We ran DFT (PBEsol) on coesite (silica) (+2.4% biaxial strain in the (100) plane) and found that its low-frequency dielectric constant is 5.3. When unstrained SiO2 (amorphous, quartz glass) is measured, the static permittivity is 3.8.
We ran r²SCAN+D3(BJ)-ATM on NaInSe2 (I-42d) and found that its low-frequency dielectric constant is 7.9.
When Ba2BiSbO6 (C2/m) (+3% uniaxial strain along [100]) is calculated with DFT (PBEsol), the low-frequency dielectric constant is 34.6.
We ran r²SCAN+D3(BJ)-ATM on InGa2AlO6 (R-3) (+1.5% biaxial strain in the (0001) plane) and found that its low-frequency dielectric constant is 14.0.
When BeZn3Se4 (Pm) is calculated with DFT (PBEsol), the low-frequency dielectric constant is 9.5.
We ran DFT (PBEsol) on LiAg2Sc3O6 (C2/m) and found that its low-frequency dielectric constant is 14.5.
We ran DFT (PBEsol) on CsCaP (P4/nmm) (+1% biaxial strain in the (001) plane) and found that its low-frequency dielectric constant is 13.3.
We ran r2SCAN meta-GGA on 3C-aluminum nitride (-2% uniaxial strain along [110]) and found that its low-frequency dielectric constant is 7.9. Experimentally, AlN (F-43m) has a static permittivity of 8.07 (film, from the ellipsometric dielectric function).